Computed values

According to r2SCAN, As3 La6 Sb1 Se2 in C2, No. 5 has a mean atomic volume of 30.2 Å³/atom.
According to rSCAN, Al1 As2 Y1 in P3m1, No. 156 has a mean atomic volume of 28.1 Å³/atom.
At the rMS-RPBEl level, Au1 Co1 Sn2 in P-3m1, No. 164 (remark: doubtful: it includes the strain energy of another functional's geometry) shows an E_form of -0.17 eV/atom.
According to r2SCAN+D4, enargite-type Cu3PS4 (-1.6% (001) biaxial strain) has a mean high-frequency relative permittivity of 8.693 and a mean long-wavelength refractive index of 2.948.
At the r2SCAN level, ZnAu in R-3m (1 + 1 superlattice) shows a mass per unit volume of 13.67 g/cm³, an average distance from each atom to its closest neighbor of 2.741 angstrom, an a-axis length of 2.916 angstrom, a lattice parameter c of 12.98 angstrom, an average nearest-neighbor distance around Au (CN = 12) of 2.829 angstrom and an average nearest-neighbor distance around Zn (CN = 12) of 2.829 angstrom.
According to Tersoff (force field), O1 Zn1 in P3m1, No. 156 (-2.4% (0001) biaxial strain) has a mean atomic volume of 11.5 Å³/atom. Experimentally, unstrained O1 Zn1 (P63mc) has a volume of 11.90 Å³/atom (293 K, diffraction).
According to PBEsol, Co6 Ge1 Si2 Zn3 in Cmmm, No. 65 has a frequency of the lowest Γ-point optical mode (negative values denote imaginary frequencies) of 132.0 cm^-1.
At the HLE17 level, Ga2Se5 in I4/m shows an effective mass of electrons of 0.33 m0.
According to r2SCAN+D3(BJ), Br2 Cl1 Y1 in C2/m, No. 12 (+0.75% (001) biaxial strain) has a total energy per atom referenced to zero strain of 0.460 meV/atom and an average of the two in-plane principal stresses (tension taken as positive) of 0.287 GPa.
According to r2SCAN, Mg2C3 in C2/m (-1.5% biaxial strain in the (100) plane) (remark: without LO-TO splitting) has a highest optical phonon frequency at Γ of 1735 cm^-1.
At the PBEsol level, Mo1 Ni2 Ti3 in P4/mmm, No. 123 (remark: without LO-TO splitting) shows a highest optical phonon frequency at Γ of 293 cm^-1.
At the HLE16 level, As1 Ga3 In3 P5 in P3m1, No. 156 shows an effective mass of electrons of 0.10 m0.
According to HSE06, Cu1 Gd1 O2 in P6_3/mmc, No. 194 (external pressure of 1.5 GPa) has a frequency of the lowest Γ-point optical mode (negative values denote imaginary frequencies) of 29.47 cm^-1.
According to LDA, chalcopyrite CuBSe2 in I-42d has a mean atomic volume of 16.1 Å³/atom.
According to r2SCAN, Cd1 Ga4 O8 Zn1 in R3m, No. 160 (remark: doubtful) has an orientationally averaged effective hole mass (harmonic average) of 1.518 m0.
According to r2SCAN, F2 H1 K1 in P6_3/mmc, No. 194 has an E_form of -2.41 eV/atom. In experiments on F2 H1 K1 (I4/mcm), the formation enthalpy is -927.7 kJ/mol (298.15 K).